Simulation summary

## In3Ga3AlP7 [No. 160]
HSE12 results
theoretical min. direct gap: 2.081 eV

## In2AlGaS4 [Cm]
r²SCAN results
theoretical min. direct gap: 1.745 eV

## K2PdO2 [No. 71]
HSE results
theoretical min. direct gap: 3.552 eV

## TiSiC2 [No. 156], uniaxial [0001] strain of -1%
HSE results
theoretical min. direct gap: 1.744 eV
E_strain: 0.596 meV atom⁻¹
longitudinal stress in uniaxial tension (+) or compression (−): -1.363 GPa

## ScAuO2 [P63/mmc]
AM05 results
theoretical min. direct gap: 2.061 eV

## Ba2CaSe3 [P-3m1]
HSE results
theoretical min. direct gap: 3.249 eV
directionally averaged hole effective mass (harmonic mean): 0.505 m0

## Ti3S2Se4 [P3m1], on the lattice of Zr3S2Se4
rVV10 results
remark: doubtful: the gap is so narrow that the bands may be crossed or inverted
theoretical min. direct gap: 0.115 eV

## wurtzite InAs [P63mc], +1% uniaxial strain along [11-20]
r²SCAN results
remark: doubtful: the gap is so narrow that the bands may be crossed or inverted
theoretical min. direct gap: 0.088 eV
experimental value: InAs (wurtzite, P63mc): band gap = 0.44 eV (nanostructure, 300 K, polarized photocurrent spectroscopy)

## GeS2 [No. 33], in the SiS2 lattice
DD-RSH-CAM results
theoretical min. direct gap: 4.009 eV

## CaGa2O4 [No. 63]
r2SCAN+D3(BJ)-ATM results
theoretical min. direct gap: 3.368 eV

## Pt4Se3S5 [P3m1]
r2SCAN+D3(BJ) results
theoretical min. direct gap: 0.753 eV

## ZrAuIn [No. 216], (111)-plane biaxial strain: -0.75%
LDA (VWN) results
theoretical min. direct gap: 0.477 eV

## ordered SnS0.25Se0.25Te0.5 [No. 160], in the Pb4SSeTe2 lattice
HSE03 results
theoretical min. direct gap: 0.473 eV

## SnC [P42/mnm], +0.5% uniaxial strain along [001]
rMGGAC results
remark: doubtful: the run may have ended in a false, metastable or unconverged electronic or spin state
theoretical min. direct gap: 1.553 eV

## Te2As2S [No. 166]
GGA-PBEsol results
theoretical min. direct gap: 0.598 eV

## MgLu2O4 [No. 64], in the MgLa2O4 lattice
optB88-vdW results
theoretical min. direct gap: 2.966 eV